Calculations on CdInAlO₄ in R3m, No. 160 with PBEsol (remark: doubtful) yield a mean electronic relative permittivity of 4.644 and a long-wavelength refractive index (mean over directions) of 2.155.

With PBEsol, we obtain for TaNbCN in P3m1, No. 156 (+2.4% biaxial strain in the (11-20) plane) a volume of 13.6 Å³ per atom.

Calculations on CoNb₃S₆ in P6₃22, No. 182 with PBEsol yield a volume of 16.0 Å³ per atom.

With PBE, we obtain for Ag₂NiSn in Fm3̄m, No. 225 (on the lattice of Cu2NiSn) a magnetic moment of 0.00 μB per atom.

As measured, Ba (Im-3m) has a band gap of 0 eV (a metal, no gap). With WC, we obtain for face-centered cubic elemental barium a calculated band gap of 0.00 eV.

Calculations on SnZnO₂ in P2₁/m, No. 11 with LDA yield an electron effective mass of 0.39 electron masses.

Calculations on ZnBeSeTe in P3m1, No. 156 with r2SCAN (remark: without LO-TO splitting) yield a highest zone-center phonon of 500 cm⁻¹.

With PBE+U, we obtain for Ti₂GeO₆ in C222, No. 21 a calculated band gap of 3.70 eV.

With PBEsol, we obtain for TaNb3C2N2 in I4/mmm (-1% biaxial strain in the (001) plane) a density of states within about 0.2 eV of the Fermi level of 0.395 states/eV per atom, an energy relative to the unstrained cell of 5.706 meV/atom and a mean in-plane stress, positive in tension of -8.721 GPa.

Experimentally, unstrained SrTiO3 (Pm-3m) has a band gap of 3.2 eV (298 K). Calculations on cubic SrTiO3 in Pm-3m (-1% biaxial strain in the (001) plane) with r2SCAN yield a calculated band gap of 2.22 eV.

Calculations on La₂ZnTi₃O₁₀ in I4̄m2, No. 119 (at 4 GPa) with PBE yield a change in volume of -2.903 %.

Calculations on ordered Hf₀.₅Zr₀.₅O₂ in Pc, No. 7 with PBE0@PBE yield a calculated band gap of 6.46 eV.

With r2SCAN, we obtain for Sr₂OBr₂ in Cmmm, No. 65 a volume of 26.7 Å³ per atom.

Calculations on rock-salt hafnium(IV) carbide with RPBE+SOC yield a density of states within about 0.2 eV of the Fermi level of 0.138 states/eV per atom.

Calculations on ordered Ge₀.₇₅Si₀.₂₅ in C2/m, No. 12 with PET-MAD-S 1.6 (machine-learned potential) yield a formation energy of 0.02 eV per atom.

Calculations on In2AlP2As in P3m1 with PBE yield a hole mass (harmonic mean over directions) of 0.157 m_e, a shear modulus (Hill average) of 33.14 GPa, a Young's modulus (Hill average) of 84.25 GPa, an elastic constant C11 of 110.5 GPa and an elastic constant C12 of 38.99 GPa.

Calculations on ZnSiN2 in R3m with LDA yield an elastic constant C13 of 106.8 GPa, an elastic constant C33 of 404.5 GPa and an elastic constant C44 of 77.15 GPa.

With CHGNet 0.3.0 (machine-learned potential), we obtain for Sr2RuO2S2 in I4/mmm a volume of 18.1 Å³ per atom.

Calculations on ordered Ta₀.₅Nb₀.₅N in Cm, No. 8 with r2SCAN+rVV10 yield a volume of 10.9 Å³ per atom.

With PBE, we obtain for lithium calcium germanate (Li₂CaGeO₄) in I4̄2m, No. 121 (-0.5% biaxial strain in the (001) plane) an electron effective mass of 0.48 electron masses.

With PET-MAD-S 1.6 (machine-learned potential), we obtain for Ga7AlSb8 in Pmm2 (-0.8% biaxial strain in the (001) plane) an energy relative to the unstrained cell of 0.863 meV/atom and a mean in-plane stress, positive in tension of -0.605 GPa.

Calculations on ZrTiVN₃ in P3̄m1, No. 164 (P-3m1 order with 33% unlike pairs) with PBE yield a density of 6.332 g/cm³, a mean distance to the nearest neighbour of 2.143 Å, a lattice constant a of 3.073 Å and a lattice constant c of 14.89 Å.

Calculations on CdMnSeTe in Cm, No. 8 (-1.5% uniaxial strain along [100]) with HSE06 yield a calculated band gap of 1.64 eV.

Calculations on ordered InSe₀.₇₅S₀.₂₅ in P3m1, No. 156 with PBE+D3(BJ) (remark: without LO-TO splitting) yield a highest zone-center phonon of 260 cm⁻¹.

With PBEsol, we obtain for MgInAlO₄ in Imma, No. 74 a calculated band gap of 2.40 eV.

Measurements on BN (F-43m) find a volume of 5.91 Å³/atom (diffraction). With PBEsol, we obtain for wurtzite boron nitride a volume of 5.9 Å³ per atom.

In experiments on unstrained Si (Fd-3m), the volume is 20.02 Å³/atom (298 K, diffraction). With PET-OMAD-S (machine-learned potential), we obtain for Si in Pm-3m (+2% biaxial strain in the (111) plane) a volume of 16.0 Å³ per atom.

Calculations on HfZr3Se8 in C2/m (+2.4% uniaxial strain along [100]) with PBEsol yield an energy relative to the unstrained cell of 2.513 meV/atom and a uniaxial stress, positive in tension of 1.372 GPa.

With LAK, we obtain for ordered Hf₀.₂₅Zr₀.₇₅C in Pm3̄m, No. 221 a density of states within about 0.2 eV of the Fermi level of 0.097 states/eV per atom.

With GFN1-xTB (tight binding), we obtain for a two-dimensional crystal of carbon (C) (-0.5% uniaxial strain in its plane, at right angles to a shortest lattice vector) (remark: doubtful: the k-mesh, or the interpolation on it, may be too coarse) an energy relative to the unstrained cell of 0.534 meV/atom and a uniaxial stress, positive in tension of -1.536 N/m.

With PET-MAD-S 1.6 (machine-learned potential), we obtain for ordered In₀.₅Al₀.₅N in P4̄m2, No. 115 a shear modulus (Hill average) of 89.90 GPa, a Young's modulus (Hill average) of 230.0 GPa, an elastic constant C11 of 324.3 GPa, an elastic constant C12 of 54.30 GPa, an elastic constant C13 of 139.4 GPa and an elastic constant C33 of 247.4 GPa.

Calculations on ordered Cd₀.₆Zn₀.₄S₀.₆Se₀.₄ in Cm, No. 8 with PBEsol yield a volume of 23.6 Å³ per atom.